DFT results

When hexagonal ordered Ru2Ge0.5Si0.5 in No. 187 (under an applied pressure of 2 GPa) is calculated with MACE-MPA-0 (machine-learned potential), the volume is 13.6 Å³/atom.
When rock-salt SnS in Fm-3m is calculated with r²SCAN, the volume is 24.4 Å³/atom. As measured, it has a volume of 24.39 Å³/atom (diffraction).
When cubic Laves phase CaAl2 is calculated with GGA-PBEsol, the volume is 20.9 Å³/atom. As measured, it has a volume of 21.49 Å³/atom (diffraction).
We ran rev-vdW-DF2 on hexagonal SiC in No. 187 (initial structure: P-6m2) and found that its volume is 13.8 Å³/atom. In the lab, SiC (R3m) shows a volume of 10.33 Å³/atom (diffraction).
When hexagonal LaPbP in No. 187 is calculated with MACE-MPA-0 (machine-learned potential), the volume is 26.7 Å³/atom.
When B-Ta2O5 in C2/c (at 6 GPa) is calculated with GGA-PBEsol, the volume is 11.4 Å³/atom. In the lab, Ta2O5 (Pmmm) at ambient pressure shows a volume of 12.73 Å³/atom (diffraction).
We ran GGA-PBEsol on hexagonal Co5Ni2SiGe3 in No. 187 (under an applied pressure of 3 GPa) and found that its volume is 11.4 Å³/atom.
When orthorhombic TiZr2NbSi4 in No. 47 is calculated with PET-MAD-S 1.6 (machine-learned potential), the volume is 16.7 Å³/atom.
We ran r²SCAN on tetragonal RuAl2 in No. 139 and found that its volume is 13.8 Å³/atom.
We ran rigid-ion Morse (force field) on monoclinic ZrGeSi2O8 in No. 5 and found that its volume is 16.1 Å³/atom.
When tetragonal perovskite NaTaO3 is calculated with GGA-PBE, the volume is 12.3 Å³/atom. When NaTaO3 (Pnma) is measured, the volume is 11.74 Å³/atom (diffraction).
When orthorhombic MgSiO3 in No. 62 is calculated with PET-OMat-S (machine-learned potential), the volume is 8.4 Å³/atom. Experiment gives MgSiO3 (Pnma) a volume of 8.12 Å³/atom (diffraction).
When cubic PdGe in No. 216 is calculated with GGA-PBE, the volume is 22.3 Å³/atom. When PdGe (Pnma) is measured, the volume is 15.75 Å³/atom (diffraction).
When 3C-GeC (+2% (001) biaxial strain) is calculated with r²SCAN, the volume is 12.3 Å³/atom.
When ZrWAg2S4 in P3m1 (at 1 GPa) is calculated with PET-OMat-S+D3(BJ) (machine-learned potential), the volume is 18.1 Å³/atom.
When GaAl2BP4 in Pm (+1% biaxial strain in the (001) plane) is calculated with GFN1-xTB (tight binding), the volume is 19.4 Å³/atom.
When orthorhombic HoCr2Fe2Si2 in No. 58 is calculated with GGA-PBE, the volume is 13.7 Å³/atom.
We ran GGA-PBE on orthorhombic In4N3As in No. 25 and found that its volume is 18.8 Å³/atom.
When orthorhombic Ca3Mn2O7 in No. 36 (uniaxial strain ε = -1.5% along [001]) is calculated with PET-OMat-S (machine-learned potential), the volume is 11.5 Å³/atom. In the lab, unstrained Ca3Mn2O7 (Cmc21) shows a volume of 11.10 Å³/atom (298 K, diffraction).
We ran AM05 on chalcopyrite CuInS2 in I-42d and found that its volume is 20.9 Å³/atom. As measured, CuInS2 (I-42d) has a volume of 21.04 Å³/atom (diffraction).
When SrSi2-type BaSi2 is calculated with PET-OMat-S (machine-learned potential), the volume is 25.9 Å³/atom. In experiments on BaSi2 (P-3m1), the volume is 25.20 Å³/atom (diffraction).
We ran PBE+U on hexagonal Mn2Zn2Ga2O7 in No. 194 and found that its volume is 12.2 Å³/atom.
We ran revPBE+D3 on rocksalt CsCl (uniaxial strain ε = -2% along [110]) and found that its volume is 45.5 Å³/atom. In the lab, unstrained CsCl (Fm-3m) shows a volume of 43.24 Å³/atom (diffraction).
When tetragonal PtZnAl4 in No. 97 (uniaxial strain ε = +1.6% along [001]) is calculated with PET-OMAD-S (machine-learned potential), the volume is 15.9 Å³/atom.
When antiperovskite Co3InN (uniaxial strain ε = +1% along [111]) is calculated with RPBE, the volume is 11.7 Å³/atom.
We ran PET-OMAD-S (machine-learned potential) on orthorhombic ordered Ge0.125Si0.875 in No. 38 (under an applied pressure of 3 GPa) and found that its volume is 19.7 Å³/atom.
When tetragonal In3O4Cl in No. 123 is calculated with GGA-PBEsol, the volume is 15.4 Å³/atom.
When cubic Be5Pd in No. 216 is calculated with PET-OMat-S (machine-learned potential), the volume is 8.9 Å³/atom.
When rhombohedral ordered Hf0.4Ti0.6N in No. 166 (-1% (0001) biaxial strain) is calculated with PET-OMat-S (machine-learned potential), the volume is 10.3 Å³/atom.
We ran rVV10 on cubic InN in No. 216 and found that its volume is 16.4 Å³/atom. Measurements on InN (P63mc) find a volume of 15.39 Å³/atom (diffraction).
We ran GGA-PBEsol on monoclinic ordered W0.5Mo0.5Si2 in No. 12 (+2% (001) biaxial strain) and found that its volume is 13.7 Å³/atom.
When m-ZrO2 (uniaxial strain ε = +0.75% along [010]) is calculated with GGA-PBEsol, the volume is 11.6 Å³/atom. As measured, unstrained ZrO2 (P21/c) has a volume of 11.74 Å³/atom (diffraction).